Simulation summary

* In3BN2P2 [P3m1], at 1.5 GPa: hybrid DFT (HSE06) calculated electronic band gap 0.00 eV
* Ni3Co2 [C2/c]: MEAM (force field) Hill-averaged shear modulus GH 91.23 GPa, Young's modulus (Voigt–Reuss–Hill average) 237.8 GPa, Poisson's ratio from the Hill-averaged bulk and shear moduli 0.303, polycrystalline P-wave velocity 6.042 km/s, transverse acoustic velocity vT in polycrystalline form 3.211 km/s, Debye temperature from elastic wave velocities 479.8 K [lab value: Co0.4Ni0.6 (alloy, Fm-3m): Young's modulus 199.07 GPa (film, electrodeposited)]
* Sr2NiSi3 [P-62m], on the lattice of Ba2NiSi3: DFT (r2SCAN) ⟨dNN⟩ 2.729 angstrom, average Sr-site bond length (first coordination sphere) 3.685 angstrom
* W16AgAu [C2/m]: EAM (force field) bulk modulus B 266 GPa
* In3AlGa2P3Sb3 [P31m]: DFT-LDA (remark: doubtful: it includes the strain energy of another functional's geometry) ΔEf -0.17 eV atom⁻¹
* ordered Ba0.25Ca0.75GeO3 [Pm], -3.6% biaxial strain in the (100) plane, other dimensions held: LMBJ calculated lowest direct bandgap 3.852 eV
* ScPdSn [P-62m], -1% uniaxial strain along [0001]: DFT (r2SCAN) volume 19.4 A^3/atom
* Cr3Ru [Pm-3n], on the lattice of Cr3Co: DFT-LDA near-Fermi-level density of states (DOS, window half-width ≈ 0.2 eV) 1.236 states/eV per atom, maximum atom-resolved spin moment 0.000 Bohr magnetons
* Ti2VAu [P42/mmc]: DFT (PBEsol) ΔEf -0.31 eV atom⁻¹
* ordered Mg0.5Hg0.5S0.75Se0.25 [Cmm2]: MACE-MPA-0 (machine-learned potential) Hill-averaged shear modulus GH 16.23 GPa, Young's modulus (Voigt–Reuss–Hill average) 43.77 GPa, Poisson's ratio from the Hill-averaged bulk and shear moduli 0.349, polycrystalline P-wave velocity 3.750 km/s, transverse acoustic velocity vT in polycrystalline form 1.807 km/s, Debye temperature from elastic wave velocities 203.9 K
* NiPtIr12 [P-1]: PET-OMat-S (machine-learned potential) bulk modulus B 316 GPa
* CeRu2As2 [I4/mmm], +1% biaxial strain in the (001) plane: DFT (r2SCAN) calculated electronic band gap 0.00 eV
* Pb2Mg6Se4Te3S [Fmm2]: DFT (PBEsol) effective mass of electrons 0.33 mₑ
* Pb4HgSe5 [I4/mmm]: PET-OMat-S (machine-learned potential) ΔEf -0.45 eV atom⁻¹
* HfGeO4 [Cm]: DFT (r2SCAN) (remark: doubtful) reciprocal of the direction-averaged inverse hole effective mass 7.703 mₑ
* Ni2C [P42/mnm]: DFT (r2SCAN) ΔEf 0.15 eV atom⁻¹
* beta-TeO3, -2.4% uniaxial strain along [0001], other dimensions held: hybrid DFT (HSE06) effective mass of electrons 0.53 mₑ
* Ti6CSb [R-3]: MACE-MPA-0 (machine-learned potential) (remark: without LO-TO splitting) ω_max(Γ) 548 1/cm
* NaBiS2 [R-3m]: DFT (PBEsol) volume 23.4 A^3/atom
* HgBr [I4/mmm]: evGW@r2SCAN calculated electronic band gap 4.14 eV
* MgS [R3m]: DFT (r2SCAN) bulk modulus B 60 GPa [lab value: MgS (Fm-3m): bulk modulus 78.9 GPa (powder, high-pressure equation of state)]
* wurtzite ZnTe [P63mc], -1.6% biaxial strain in the (10-10) plane: TASK reciprocal of the direction-averaged inverse hole effective mass 0.353 mₑ [lab value: unstrained ZnTe (phase not stated): hole mass 0.6 m_e (directional geometric average mass)]
* Sr4MgS5 [I4/mmm]: PET-OMat-S (machine-learned potential) lowest zone-centre optic mode frequency (negative when imaginary) -142.9 1/cm
* TaW3S5Te3 [P3m1]: r2SCAN+D3(BJ) volume 20.9 A^3/atom